CsPO2Se in P-1
functional: HSE06
calculated band gap: 4.63 eV

CsYZnSe3 in Cmcm
functional: HSE06
calculated band gap: 3.11 eV
measured: band gap = 2.29 eV ((001) face, optical)